Computed values

Task: estimate the DFT-r2SCAN result for Pt$_3$Co [C2/m].
Answer: density of states within about 0.2 eV of the Fermi energy 0.936 states/eV per atom, mean Fermi speed 3.831 10⁵ m/s, spin polarization near the Fermi level -35.97 % and largest atomic spin magnetic moment 2.235 Bohr magnetons
Experimentally, Pt3Co (Pm-3m) has an ordered moment of 1.64 μB (for Co, polarized neutron diffraction).

Q: What does DFT-PBEsol give for CrSc$_2$N$_3$ [I4/mmm] (remark: not the ground state)?
A: The density of states within about 0.2 eV of the Fermi energy is 0.318 states/eV per atom, the spin polarization near the Fermi level is 66.15 %, the G$_H$ is 166.8 GPa, the Hill-averaged Young's modulus is 398.7 GPa, the c$_{11}$ is 452.3 GPa and the c$_{12}$ is 117.3 GPa.

Task: estimate the DFT-r2SCAN result for Al$_3$RhIr$_2$Zr$_3$ [P$\bar{6}$2m].
Answer: density of states within about 0.2 eV of the Fermi energy 0.496 states/eV per atom

Q: What does WC give for Zr5Mo [C2/m] (+1.2% biaxial strain in the (001) plane)?
A: The density of states within about 0.2 eV of the Fermi energy is 1.363 states/eV per atom.

Task: estimate the r²SCAN+rVV10 result for Hf2CoCu [Fm-3m].
Answer: density of states within about 0.2 eV of the Fermi energy 0.778 states/eV per atom and mean Fermi speed 3.312 10⁵ m/s

Q: What does DFT-r2SCAN give for Ru$_2$W$_3$Ta$_2$ [R$\bar{3}$m]?
A: The density of states within about 0.2 eV of the Fermi energy is 0.776 states/eV per atom.

Q: What does WC give for Fe$_2$YS$_3$ [P$\bar{3}$m1] (remark: not the ground state)?
A: The density of states within about 0.2 eV of the Fermi energy is 1.197 states/eV per atom, the spin polarization near the Fermi level is -84.99 % and the largest atomic spin magnetic moment is 3.160 Bohr magnetons.

Task: estimate the DFT-PBEsol result for HfTiHg [P4/nmm].
Answer: density of states within about 0.2 eV of the Fermi energy 1.071 states/eV per atom, G$_H$ 33.46 GPa, Hill-averaged Young's modulus 91.43 GPa, c$_{11}$ 136.2 GPa, c$_{12}$ 112.3 GPa and c$_{13}$ 99.31 GPa

Task: estimate the optPBE-vdW result for Rh$_3$Pt [Cmmm].
Answer: density of states within about 0.2 eV of the Fermi energy 1.655 states/eV per atom and mean Fermi speed 3.777 10⁵ m/s

Task: estimate the DFT-r2SCAN result for Ni$_2$BaP$_2$ [I4/mmm] (at 1.5 GPa).
Answer: density of states within about 0.2 eV of the Fermi energy 0.674 states/eV per atom

Q: What does DFT-r2SCAN give for Al$_3$Pt$_4$Ti [P4/mmm]?
A: The density of states within about 0.2 eV of the Fermi energy is 0.453 states/eV per atom.

Q: What does rVV10 give for SnTaTi$_2$ [Fm$\bar{3}$m]?
A: The density of states within about 0.2 eV of the Fermi energy is 0.849 states/eV per atom and the mean Fermi speed is 2.973 10⁵ m/s.

Q: What does r²SCAN+SOC give for AuGeP2 [I-42d]?
A: The density of states within about 0.2 eV of the Fermi energy is 0.475 states/eV per atom.

Task: estimate the HSEsol result for Ag$_3$ScSr$_2$ [P4/mmm].
Answer: density of states within about 0.2 eV of the Fermi energy 0.645 states/eV per atom, G$_H$ 19.01 GPa, Hill-averaged Young's modulus 49.63 GPa, c$_{11}$ 59.90 GPa, c$_{12}$ 38.43 GPa and c$_{13}$ 27.53 GPa

Q: What does r²SCAN+rVV10 give for VTa$_2$Si$_2$Ge [Cmmm]?
A: The density of states within about 0.2 eV of the Fermi energy is 0.490 states/eV per atom.

Task: estimate the DFT (LDA) result for V$_2$ScN [Cmmm].
Answer: density of states within about 0.2 eV of the Fermi energy 0.922 states/eV per atom and mean Fermi speed 2.204 10⁵ m/s

Task: estimate the optB88-vdW result for Al$_3$CuRu$_2$ [Cmmm].
Answer: density of states within about 0.2 eV of the Fermi energy 0.329 states/eV per atom

Task: estimate the DFT-PBEsol result for TiGe$_3$ [I4/mmm].
Answer: density of states within about 0.2 eV of the Fermi energy 0.612 states/eV per atom and mean Fermi speed 4.593 10⁵ m/s

Task: estimate the DFT (LDA) result for Y2C electride [R-3m].
Answer: density of states within about 0.2 eV of the Fermi energy 0.919 states/eV per atom and mean Fermi speed 2.277 10⁵ m/s

Task: estimate the DFT (LDA) result for Ta$_2$Se [P4/nmm] (-0.8% uniaxial deformation along [110]).
Answer: density of states within about 0.2 eV of the Fermi energy 0.670 states/eV per atom

Task: estimate the r²SCAN+rVV10 result for NiPtSe$_4$ [P2/m].
Answer: density of states within about 0.2 eV of the Fermi energy 0.397 states/eV per atom

Q: What does r²SCAN+SOC give for FeRhCoSi [F-43m]?
A: The density of states within about 0.2 eV of the Fermi energy is 0.658 states/eV per atom, the largest atomic spin magnetic moment is 3.214 Bohr magnetons and the largest magnitude of the atomic orbital moment μ$_L$ is 0.058 Bohr magnetons.

Q: What does DFT-r2SCAN give for Zn$_3$Cu$_2$PtZr$_3$ [P$\bar{6}$2m] (remark: doubtful: it relaxed to a cell whose proportions differ from the given one's by over 8%)?
A: The density of states within about 0.2 eV of the Fermi energy is 0.854 states/eV per atom.

Task: estimate the DFT-HSE06 result for face-centered cubic aluminum.
Answer: density of states within about 0.2 eV of the Fermi energy 0.320 states/eV per atom and mean Fermi speed 16.84 10⁵ m/s